DFT results

compound	space group	case	method	B0 [GPa]	experiment
tetragonal BeHgS2	P-4m2	-	PBEsol	76	-
β-Sn	I41/amd	-	r2SCAN	56	bulk modulus = 53 GPa
ZnInGaSe4	I-4	-	PET-OMAD-S (machine-learned potential)	37	-
rhombohedral CdZrO3	R-3	-	LDA	164	-
α-Hf	-	-	PBEsol	115	bulk modulus = 109 GPa (hcp, polycrystal, 298 K)
cubic Ca4SO3	Pm-3m	-	revPBE+D3(BJ)	87	-
antifluorite Na2O	-	-	PBEsol	49	bulk modulus = 55.6 GPa (synchrotron powder X-ray diffraction in a diamond anvil cell)
cubic ordered Ta0.5Nb0.5	Pm-3m	-	PW91	185	-
perovskite KZnF3	Pm-3m	at 6 gigapascals	PBEsol	108	KZnF3 (Pm-3m) at ambient pressure: bulk modulus = 77.6 GPa (from measured elastic constants)
L10 CuPd	-	-	PBEsol	184	-
tetragonal Ca2ZnN2	I4/mmm	-	PBEsol	88	-
zinc-blende ZnS	F-43m	at 10 GPa	PBEsol	122	ZnS (zincblende, F-43m) at ambient pressure: bulk modulus = 76 GPa
Be2Ge	Fm-3m	-	PBEsol	98	-
cubic AgPd3	Pm-3m	-	PBEsol	180	-
trigonal ScYAlN3	P3m1	-	PBEsol	203	-
rocksalt CaO	-	at 12 gigapascals	LDA	181	CaO (cubic, Fm-3m) at ambient pressure: bulk modulus = 114.7 GPa